monoclinic In3Al3As4P2 (Cm), at a pressure of 2 GPa / r2SCAN meta-GGA / theoretical smallest direct gap: 1.508 eV
tetragonal ZnTiN2 (I-42d) / HSE06 hybrid DFT / theoretical band gap: 2.74 eV
monoclinic Al4SSe5 (C2/m) / DFT (PBEsol) (remark: doubtful: the gap is so narrow that the bands may be crossed or inverted) / theoretical smallest direct gap: 0.605 eV
orthorhombic Mg2PbSe2Te (Cmc2_1), lattice fixed to that of Mg2CdSe2Te / r2SCAN meta-GGA / hole mass (harmonic mean over directions): 0.801 m_e
rhombohedral NdZnPO (R-3m) / DFT (PBEsol) / energy of formation: -1.83 eV per atom
C2H12B2N2 (P21/c), at 6 GPa / ωB97X / theoretical smallest direct gap: 13.15 eV
orthorhombic K2SI3Br3 (Fmm2) / DFT (PBEsol) (remark: without LO-TO splitting) / top optical phonon: 292 cm⁻¹
Mg3NiO4 (Cmmm) / rigid-ion Morse (force field) / bulk modulus: 174 GPa
cubic ScHfIrCo (F-43m) / DFT-LDA / density of states within about 0.2 eV of the Fermi level: 0.760 states/eV per atom / mean Fermi velocity: 3.804 10⁵ m/s / spin polarisation near the Fermi level: -8.03 % / largest spin moment on one atom: 0.340 μB
orthorhombic Mg2PN3 (Cmc2_1), +1.5% [001] uniaxial strain / RS-DDH / theoretical band gap: 5.74 eV [expt.: unstrained Mg2PN3 (Cmc21): band gap = 5.0 eV (powder, diffuse reflectance)]
SrNiPdInSi (Pma2) / DFT-LDA (remark: doubtful: it includes the strain energy of another functional's geometry) / energy of formation: -0.61 eV per atom
tetragonal Ba2HfO4 (I4/mmm) / PET-OMAD-S (machine-learned potential) / bulk modulus: 114 GPa
stannite Cu2HgSnTe4, -2.4% [001] uniaxial strain / r2SCAN meta-GGA / energy relative to the unstrained cell: 1.910 meV/atom / uniaxial stress, positive in tension: -0.801 GPa
triclinic C8H7ClO2Ru (P-1) / r2SCAN+rVV10 (remark: doubtful) / mean electron mass: 3.07 electron masses
Rb2Hg3Sn2S8 (P-1) / PET-MAD-S 1.6 (machine-learned potential) / energy of formation: -0.66 eV per atom
tetragonal K2NaSbO4 (I-4) / DFT (PBEsol) (remark: without LO-TO splitting) / top optical phonon: 710 cm⁻¹